According to HSEsol, CdHgSeTe in P3m1, trigonal has a computed E<sub>g</sub> (direct) of 0.198 eV.
At the DFT (PBE) level, CoNi3Al4 in R-3m (+3% biaxial strain in the (0001) plane, other dimensions held) shows a density of states within about 0.2 eV of the Fermi energy of 0.531 states/eV per atom, an energy difference ΔE with respect to the unstrained lattice of 25.75 meV/atom and a half-trace of the in-plane stress tensor (compression negative) of 10.63 GPa.
According to CHGNet 0.3.0 (machine-learned potential), ordered Ge<sub>0.0625</sub>Si<sub>0.9375</sub> in P3m1, trigonal ([0001], [11-20] shear strain component = +1.2%) has an energy difference ΔE with respect to the unstrained lattice of 0.314 meV/atom and a shear stress of 0.354 GPa.
According to optB88-vdW, tetragonal BaO<sub>2</sub> ([100] axis strained by +2%, remaining dimensions unchanged) has a reciprocal of the direction-averaged inverse hole effective mass of 2.996 m_0, an energy difference ΔE with respect to the unstrained lattice of 2.949 meV/atom and a uniaxial stress σ (positive in tension) of 2.569 GPa.
At the PET-MAD-S 1.6 (machine-learned potential) level, Li<sub>2</sub>CdSiSe<sub>4</sub> in I-4, tetragonal (remark: without LO-TO splitting) shows a highest Γ-point phonon frequency of 404 cm^-1.
According to DFT (PBEsol), RhCu in P-6m2 has a lowest Γ-point phonon frequency excluding acoustic modes (imaginary reported as negative) of 113.4 cm^-1.
At the AM05 level, Ti2CN in P4/mmm (on the lattice of Zr2CN) shows a density of states within about 0.2 eV of the Fermi energy of 0.424 states/eV per atom and an average v<sub>F</sub> of 4.811 10⁵ m/s.
At the AM05 level, Cr in Im-3m shows a density of states within about 0.2 eV of the Fermi energy of 0.665 states/eV per atom, an average v<sub>F</sub> of 5.425 10⁵ m/s, a Hill-averaged shear modulus G<sub>H</sub> of 141.9 GPa, a Young's modulus E in the Hill approximation of 367.1 GPa, an elastic stiffness constant C<sub>11</sub> of 553.3 GPa and an elastic stiffness constant C<sub>12</sub> of 167.6 GPa. When it is measured, the shear modulus is 115 GPa (polycrystal, 298 K), the Young's modulus is 279 GPa (bcc), the C11 is 339.8 GPa (bcc, 298 K) and the C12 is 67.8 GPa (single crystal, 300 K).